First-principles data

When ordered In$_{0.75}$Ga$_{0.25}$P$_{0.75}$As$_{0.25}$ [Amm2] (+1% isotropic strain within the (001) plane) is calculated with HSE06, the computed smallest direct gap is 1.128 eV, the energy relative to the unstrained cell is 1.561 meV/atom and the mean in-plane stress, positive in tension is 0.992 GPa.
When CeSnO$_{4}$ [P4/mmm] (-1.5% isotropic strain within the (001) plane) is calculated with r²SCAN, the computed smallest direct gap is 1.808 eV.
We ran PBEsol on MgAg$_{2}$SnS$_{4}$ [I$\bar{4}$2m] (with the lattice vectors of MgAg$_{2}$SnSe$_{4}$) and found that its computed smallest direct gap is 0.277 eV.
When AgHg$_{2}$AlTe$_{4}$ [I$\bar{4}$2m] (at 1.5 gigapascals) is calculated with r2SCAN0, the computed smallest direct gap is 1.903 eV.
When tetragonal YNbO4 [I41/a] (+1.5% uniaxial strain along [001], other dimensions held) is calculated with BLYP, the computed smallest direct gap is 3.966 eV. Experimentally, unstrained YNbO4 (C2/c) has a band gap of 4.1 eV (powder, absorption edge and luminescence excitation).
When CsNa2Bi [Pmmn] (-0.5% uniaxial strain along [010]) is calculated with r²SCAN, the computed smallest direct gap is 0.416 eV.
We ran r2SCAN+rVV10 on InScGe$_{2}$O$_{7}$ [C2] (with the lattice vectors of YScGe$_{2}$O$_{7}$) and found that its computed smallest direct gap is 3.385 eV.
We ran mBJ+SOC on TlPF6 [R-3m] and found that its computed smallest direct gap is 7.348 eV.
When NaAlS$_{2}$ [R$\bar{3}$m] is calculated with B1WC, the computed smallest direct gap is 2.101 eV.
When Cd$_{2}$HgS$_{3}$ [P6$_{3}$mc] is calculated with r2SCANh, the computed smallest direct gap is 1.393 eV.
We ran r²SCAN on ordered Ga$_{0.75}$Al$_{0.25}$P$_{0.25}$As$_{0.75}$ [R3m] (-1.2% isotropic strain within the (11$\bar{2}$0) plane) and found that its computed smallest direct gap is 1.447 eV.
We ran HSE06 on InAl$_{2}$P$_{2}$Sb [P3m1] (+2.4% isotropic strain within the (0001) plane) and found that its computed smallest direct gap is 0.335 eV.
We ran LDA (VWN) on CaF2 [Fm-3m] (+3.38% shear strain between [001] and [110]) and found that its computed smallest direct gap is 7.232 eV. When unstrained CaF2 (Fm-3m) is measured, the smallest direct gap is 12.1 eV (far-UV reflectance).
When ordered AlP$_{0.8}$Sb$_{0.2}$ [I$\bar{4}$] is calculated with HSE06, the computed smallest direct gap is 2.345 eV.
When delafossite AgGaO$_{2}$ [R$\bar{3}$m] (applied [1$\bar{1}$00]–[11$\bar{2}$0] shear of +6.75%) is calculated with HSE06, the computed smallest direct gap is 3.381 eV. Experiment gives unstrained AgGaO2 (Pna21) a band gap of 2.19 eV (powder).
We ran HSE06 on ordered Sr$_{0.8}$Ba$_{0.2}$S [I4/mmm] and found that its computed smallest direct gap is 3.346 eV.
When Ba2Cu3AgO4 [C2/m] (+2% uniaxial strain along [010], other dimensions held) is calculated with DD-RSH-CAM+SOC, the computed smallest direct gap is 3.627 eV.
When CsNbI$_{6}$ [R$\bar{3}$m] is calculated with r2SCAN+D3(BJ), the computed smallest direct gap is 0.744 eV.
We ran HSE06 on CaTl$_{2}$I$_{4}$ [C2/m] (uniaxial ε_[010] = -3.6%, ε$_{⊥}$ = 0) and found that its computed smallest direct gap is 3.452 eV.
When HfSe$_{2}$ [R$\bar{3}$m] (-1.5% isotropic strain within the (0001) plane) is calculated with HSE06+D3, the computed smallest direct gap is 2.154 eV, the energy relative to the unstrained cell is 5.461 meV/atom and the mean in-plane stress, positive in tension is -2.203 GPa. Experiment gives unstrained HfSe2 (1T, P-3m1) a smallest direct gap of 2.02 eV (reflectivity).
We ran HSE06 on Li$_{2}$HgBr$_{4}$ [I$\bar{4}$2m] (at 1.5 gigapascals) and found that its computed smallest direct gap is 3.321 eV.
We ran HISS on ordered In$_{0.25}$Al$_{0.75}$As [Amm2] and found that its computed smallest direct gap is 2.203 eV.
We ran PBEsol on ordered In$_{0.2}$Ga$_{0.8}$P$_{0.4}$As$_{0.6}$ [R3m] (-1.2% isotropic strain within the (0001) plane) and found that its computed smallest direct gap is 0.596 eV.
When ZrS$_{2}$ [P2$_{1}$/m] is calculated with LDA, the computed smallest direct gap is 1.133 eV.